Formula; Symmetry; Theory; Remark; Formation energy per atom [eV per atom]; lab value
monoclinic YNi₇Al₄; Pm; r²SCAN+rVV10; -; -0.44; -
Ni2In-type MnFeGe; -; DFT-r2SCAN; -; -0.02; -
rhombohedral Sc₃Ag₃VTe₈; R3̄m; DFT-HSE06; -; -0.84; -
orthorhombic C₂H₆Cl₅TaSe; Cmc2₁; HSE06+D3(BJ); doubtful: it includes the strain energy of another functional's geometry; -0.72; -
NaHgSe; C2/m; DFT-PBEsol; -; -0.55; -
monoclinic RbAuCl₄; C2/c; DFT-r2SCAN; -; -1.13; formation enthalpy -614 kJ/mol (isoperibol solution calorimetry)
tetragonal YCoGa₅; P4/mmm; r²SCAN+rVV10; -; -0.47; -
NbRu5Al4; P4/mmm; PET-OMat-S (machine-learned potential); -; -0.59; -
orthorhombic Ti₃Pt; Cmcm; DFT-PBEsol; -; -0.47; -
Pb2MgSn2Te5; R-3m; DFT-r2SCAN; -; -0.48; -
trigonal RePtSe₂Te₂; P3̄m1; rVV10; -; 0.00; -
hexagonal RbAlPH; P6₃mc; DFT-HSE06; -; -0.54; -